Computed values

diffusion Monte Carlo on cohesion (with LDA's fixed nodes) gives NaSr₄B₃N₆ (Im3̄m) a DMC cohesive energy of 5.18 eV atom⁻¹.

r2SCAN meta-GGA predicts that the (111) surface of Nb₃Cr₃C (Fd3̄m) (NM calculation) has a γ_surf of 2.80 J m⁻².

When Ag3PO4 (P-43n) is measured, the refractive index is 1.975 (cubic H2_1, at 589 nm). r2SCAN, of the electrons alone, at long wavelengths predicts that Ag3PO4 (P-43n) has a refractive index of 2.025 and a n_max − n_min of 0.000.

HSE06 hybrid DFT gives La₃YO₆ (R3̄) a theoretical bandgap of 5.39 eV.

r2SCAN meta-GGA predicts that Mn₃SnGe₂ (P6/mmm) has a crystallographic density Dx of 6.94 g cm⁻³, an E_hull (compound itself excluded from the hull) of 82 meV/atom, a crystal binding energy relative to isolated atoms of 3.52 eV atom⁻¹ and a D(EF) of 0.44 per eV per atom.

r2SCAN meta-GGA gives Ca₂Al₃Si (R3̄m) a crystallographic density Dx of 2.60 g cm⁻³, an E_hull (compound itself excluded from the hull) of 33 meV/atom, a crystal binding energy relative to isolated atoms of 3.64 eV atom⁻¹ and a D(EF) of 0.38 per eV per atom.

Measurements on Bi12SnO20 (I23) find a band gap of 2.86 eV (powder, 295 K, diffuse reflectance). HSE06 hybrid DFT predicts that Bi₁₂SnO₂₀ (I23) has a theoretical Eg^dir of 3.97 eV and a theoretical band gap in the presence of spin-orbit coupling of 3.22 eV.

As measured, GaP (F-43m) has a smallest direct gap of 2.8 eV (zincblende, Γ15v to Γ1c). r2SCAN meta-GGA gives zinc-blende GaP a theoretical Eg^dir of 2.36 eV.

the RPA on formation and cohesion (on r2SCAN's orbitals) gives Ti₃S (Cmcm) (remark: from hcp Ti) a RPA formation energy of -0.85 eV atom⁻¹.

r2SCAN+U, at 0 K, by one route predicts that Li₂NiSiO₄ (Pmn2₁) has a spontaneous polarization of 88.2 μC cm⁻².

r2SCAN meta-GGA predicts that Ca₂PdSi (Amm2) has a crystallographic density Dx of 3.60 g cm⁻³, an E_hull (compound itself excluded from the hull) of 67 meV/atom, a crystal binding energy relative to isolated atoms of 3.89 eV atom⁻¹ and a D(EF) of 0.54 per eV per atom.

r2SCAN meta-GGA predicts that the (0001) surface of Sr₃SbBO₃ (P6₃/mmc) (remark: may be polar) has a γ_surf of 0.90 J m⁻².

r2SCAN meta-GGA predicts that Fe5Sb4 (Imm2) has a maximum local magnetic moment of 2.79 μ_B, a μ0M of 0.89 T, an absolute spin polarisation at the Fermi level of 27 % and a magnetic energy difference ΔE = E_other − EFM (lowest-energy other order) of 27 meV per magnetic atom.

r2SCAN's bands fitted to HSE06's (with spin-orbit coupling) predicts that Na₂ZnSn₃ (Cm) (temperature: 300, bands: hse06, doping: 20) has an Eg used (HSE06+SOC, < 0 for band overlap) of -1.00 eV.

In the lab, Ta2O5 (Pmmm) shows a volume of 12.73 Å³/atom (diffraction). r2SCAN meta-GGA predicts that B-Ta₂O₅ has a V/N of 12.0 A^3/atom.

r2SCAN meta-GGA predicts that Cu₂Au₅ (I4/mmm) has a V/N of 15.8 A^3/atom.

r2SCAN+DMFT at 600 K with a fixed double counting, paramagnetic gives Ta7Fe6 (R-3m) a DMFT bandgap Eg in the PM phase of 0.0 eV, a largest DMFT instantaneous on-site magnetic moment (z component) of 1.90 μ_B and a long-lived local magnetic moment (DMFT) of 0.71 μ_B.

r2SCAN meta-GGA predicts that CrB-type ScGa (remark: the magnetic order is undecided) has a maximum local magnetic moment of 0.10 μ_B, a μ0M of 0.06 T, an absolute spin polarisation at the Fermi level of 24 % and a magnetic energy difference ΔE = E_other − EFM (lowest-energy other order) of 2 meV per magnetic atom.

diffusion Monte Carlo on cohesion (with LDA's fixed nodes) gives Sr₆P₃N (Ia3̄) a DMC cohesive energy of 3.46 eV atom⁻¹.

r2SCAN+U gives NaCaFe₂Si₄O₁₂ (P1) a ΔEf of -2.79 eV atom⁻¹.

In the lab, MnO2 (P42/mnm) shows a volume of 9.26 Å³/atom (diffraction). DFT (PBEsol) predicts that rutile MnO₂ has a V/N of 9.0 A^3/atom.

r2SCAN meta-GGA gives Ti₃Zn₃C (Fd3̄m) a ΔEf of -0.52 eV atom⁻¹.

r2SCAN+rVV10 gives ZnGeAsP (I2₁2₁2₁) a total magnetic moment per atom of 0.00 Bohr magnetons per atom.

Experimentally, LiInSi2O6 (C2/c) has a volume of 11.19 Å³/atom (diffraction). r2SCAN+rVV10 predicts that LiInSi₂O₆ (C2/c) has a V/N of 11.2 A^3/atom.